Computed values

Crystal & Symmetry & Case & experimental value & Method & Theoretical E_gap [eV] \\
\hline
AgAlS₂ (silver aluminium sulfide) & R3̄m, #166 & under biaxial strain of +2% in the (0001) plane & unstrained AgAlS2 (I-42d): band gap = 3.13 eV (single crystal, room-temperature gap) & DD-RSH-CAM & 3.08 \\
Ag₃AsO₄ (silver(I) arsenate) & P4̄3n, #218 & - & band gap = 1.6 eV (powder) & HSE06 & 1.24 \\
HgInBr & F4̄3m, #216 & lattice fixed to that of HgInI & - & vdW-DF2 & 2.32 \\
RbCoSe₂ & I4̄m2, #119 & - & - & HSE06 & 0.00 \\